LDA run on MgS [P63mc], +3% biaxial strain in the (0001) plane finished: theoretical smallest direct gap = 2.636 eV
GGA-PBEsol run on ordered Cd0.5Zn0.5Sn0.5Ge0.5O3 [R3, No. 146], sheared by +5.4% between the [0001] and [1-100] axes finished: theoretical smallest direct gap = 1.600 eV
GW (G0W0@PBE) run on wurtzite GaN, biaxial ε_∥ = +2%, (0001) plane finished: theoretical smallest direct gap = 2.799 eV [measured: unstrained GaN (wurtzite, P63mc): band gap 3.5 eV]
HSE run on ordered InAs0.5P0.5 [P-4m2, No. 115] finished: theoretical smallest direct gap = 0.648 eV
GW (G0W0@PBE) run on CdSnS2 [R3m, No. 160], +1.5% strain applied along the [1-100] axis finished: theoretical smallest direct gap = 1.292 eV
HSEsol run on ordered SnZr0.5Ti0.5O3 [R3m, No. 160] finished: theoretical smallest direct gap = 3.414 eV
PBE0@PBE run on ordered WS1.5Te0.5 [P3m1, No. 156], ε = +1% along [1-100], all other strain components zero finished: theoretical smallest direct gap = 2.217 eV
LDA run on LiO4Br, ultrathin sheet, using the LiO4I cell parameters finished: theoretical smallest direct gap = 3.272 eV
PBE0 run on Ti4PdPt3Ge4 [P-43m, No. 215] finished: theoretical smallest direct gap = 2.087 eV
LAK run on CdGeO3 [R-3, No. 148], using the MnGeO3 cell parameters finished: theoretical smallest direct gap = 3.410 eV
GW (G0W0@PBE) run on AlN [P63/mmc, No. 194], initial structure: NiAs type finished: theoretical smallest direct gap = 6.539 eV [measured: AlN (F-43m): smallest direct gap 5.93 eV (film, spectroscopic ellipsometry)]
BLYP run on Sc2Se2Te, ultrathin sheet, both in-plane lattice constants changed by +0.75% finished: theoretical smallest direct gap = 1.134 eV